- KTe in Pbam: r2SCAN meta-GGA V/N 36.1 Å³/atom [measured: KTe (P63/mmc): volume = 42.70 Å³/atom (diffraction)]
- Ni2CoCuIn2 in P3m1: DFT (PBEsol) V/N 13.4 Å³/atom
- NbV2Si in Ama2, +0.5% equibiaxial strain in (100): DFT (PBEsol) V/N 13.9 Å³/atom
- CuPdAu7 in P-31m: DFT (PBEsol) V/N 16.1 Å³/atom